compound & symmetry & system & experiment & method & remark & volume [A^3/atom] \\
\hline
orthorhombic HfTiGe₂Si₂ & F222, no. 22 & biaxial ε∥ = +1.6%, (010) plane & - & PBE & - & 16.7 \\
ScGeSbTe4 & F222 & - & - & PBE & - & 31.0 \\
orthorhombic LiPbAlAs₂ & Pmmm, no. 47 & - & - & PET-OMAD-S (machine-learned potential) & - & 25.5 \\
trigonal Te & P3221 & +1.6% uniaxial strain along [11-20] & unstrained Te (P3121): volume = 33.99 Å³/atom (diffraction) & WC & - & 32.0 \\
hexagonal WSeS & P-6m2, no. 187 & - & - & rev-vdW-DF2 & - & 19.5 \\
tetragonal LiCuF₂ & P4/mmm, no. 123 & - & - & SevenNet-l3i5 (machine-learned potential) & doubtful: it relaxed to a cell whose proportions differ from the given one's by over 8% & 10.8 \\
tetragonal HgGeF₆ & P4/mmm, no. 123 & - & - & LDA & - & 17.7 \\
Ti3Pd3GeSi2 & P-62m & -2.4% biaxial strain in the (0001) plane & - & PBEsol & - & 14.5 \\
tetragonal CoNiCu & I4mm, no. 107 & - & - & LDA & - & 10.3 \\
tetragonal ZrRuPtSi₂ & I-4m2, no. 119 & - & - & PBEsol & - & 15.3 \\
tetragonal Ti₂CN & P4/mmm, no. 123 & -1% uniaxial deformation along [100] & - & GFN1-xTB (tight binding) & - & 9.5 \\
cubic ZrTe₂ & Pa-3, no. 205 & - & - & rVV10 & - & 31.3 \\